Simulation summary

According to PBE, ZrVSi2 [Pmmm] (on the lattice of TiVSi2) has a B_0 of 212 GPa.

According to MACE-MPA-0 (machine-learned potential), MgCuO2 [I41/amd] has a formation enthalpy of -1.69 eV atom⁻¹.

When ZrO2 (tetragonal, P42/nmc) at ambient pressure is measured, the highest zone-centre phonon is 648 cm⁻¹ (powder, Raman spectroscopy). According to r2SCAN, ZrO2 (zirconia) [P42/nmc] (external pressure of 2.5 GPa) (remark: without LO-TO splitting) has an ω_max(Γ) of 661 1/cm.

At the vdW-DF-cx level, GaInPSb [Pmm2] ((100) biaxial strain, ε = -2.4%) shows an energy difference ΔE with respect to the unstrained lattice of 11.49 meV/atom and a mean biaxial stress (tension positive) of -2.779 GPa.

At the rev-vdW-DF2 level, 1T-hafnium diselenide shows an average electron effective mass of 0.44 m_e.

According to PBE+D3(BJ), PAsO4 [Pnma] (-1.6% biaxial strain in the (001) plane) has a theoretical min. direct gap of 4.844 eV.

At the PBEsol level, Ge4SSe2Te [Pm] (remark: doubtful: it includes the strain energy of another functional's geometry) shows a formation enthalpy of -0.16 eV atom⁻¹.

At the LDA level, SnGe3S4 [Pm] (remark: doubtful) shows an average electron effective mass of 0.24 m_e.

According to PBE+D3(BJ), CdMgTe2 [P-4m2] (-1.2% uniaxial strain parallel to [001]) has a volume per atom of 34.3 Å³/atom.

According to SevenNet-l3i5 (machine-learned potential), Hf2ZrC3 [Cmcm] has an energy relative to the ordered I4/mmm structure of 1.186 meV/atom.

According to r2SCAN, Sc2YN3 [Immm] has a volume per atom of 12.6 Å³/atom.

According to PBEsol, MnAgK2F6 [Fm-3m] (in the Rb2AgMnF6 lattice) has a mean density of states in a window of roughly ±0.2 eV centred on E_F of 0.208 states/eV per atom, a spin polarization near the Fermi level of 100 % and a highest spin magnetic moment among all atomic sites of 3.748 μ_B.

At the PBEsol level, ZrHf3O8 [Pmm2] (external pressure of 4 GPa) (remark: without LO-TO splitting) shows an ω_max(Γ) of 694 1/cm.

At the LDA level, Bi5SbSe6 [P3m1] ([1-100], [0001] shear strain component = +6.75%) shows an energy difference ΔE with respect to the unstrained lattice of 16.93 meV/atom and a τ of 2.868 GPa.

According to PET-OMat-S (machine-learned potential), Pt3Ni3Sb2 [P-4m2] has a formation enthalpy of -0.15 eV atom⁻¹.

At the PBE level, NiAs-type PtSb ((11-20) biaxial strain, ε = +2%) shows a lowest optical-branch frequency at the BZ center (negative for an imaginary mode) of 43.28 1/cm.

At the r2SCAN level, In6Ag4Rb [P-6m2] (external pressure of 4 GPa) shows a length of lattice vector a of 8.029 Å, a lattice constant c of 4.479 Å, a D_calc of 8.008 g/cm³, a mean nearest-neighbor separation of 2.893 Å, a smallest first-neighbour distance of indium of 2.809 Å and a longest In–X distance (X = first-shell neighbor) of 3.565 Å.

At the PBEsol level, LiSbSe2 [I41/amd] ((100) biaxial strain, ε = -1.5%) shows an energy difference ΔE with respect to the unstrained lattice of 4.239 meV/atom and a mean biaxial stress (tension positive) of -2.058 GPa.

At the WC level, NbBiBa2O6 [P4/mmm] shows a mean density of states in a window of roughly ±0.2 eV centred on E_F of 0.115 states/eV per atom.

According to PBEsol, Ti2NbHfO8 [P422] has a highest spin magnetic moment among all atomic sites of 0.552 μ_B.

When AlGaO3 (alloy, R-3c) is measured, the band gap is 6.45 eV (film, XPS energy-loss onset). According to LDA, AlGaO3 [Cm] ((010) biaxial strain, ε = -1%) has a theoretical band gap of 2.97 eV.

According to r2SCAN, C15b Laves phase SnCu4Mg has a theoretical band gap of 0.00 eV.

At the PBEsol level, NiSnO3 (nickel stannate) [R3c] shows a magnetic moment per atom of 0.00 Bohr magnetons per atom.

At the CHGNet 0.3.0 (machine-learned potential) level, rock-salt SnAs [Fm-3m] shows a volume per atom of 24.8 Å³/atom.